We ran B3LYP on PtSe2 (P-3m1) (remark: it relaxed far from the starting structure) and found that its E_f is -0.47 eV per atom. When sphalerite-type CdSe is calculated with AM05, the volume per atom is 28.4 Å^3/atom. Experimentally, CdSe (P63mc) has a volume of 28.05 Å³/atom (diffraction). When Cd₄P₂I₃ (Pbca, no. 61) is calculated with r2SCAN+rVV10, the volume per atom is 28.8 Å^3/atom. Experimentally, it has a volume of 28.83 Å³/atom (diffraction). When SmBiW₂O₉ (Pnma, no. 62) is calculated with LAK (remark: 4f levels left out), the calculated electronic band gap is 3.69 eV.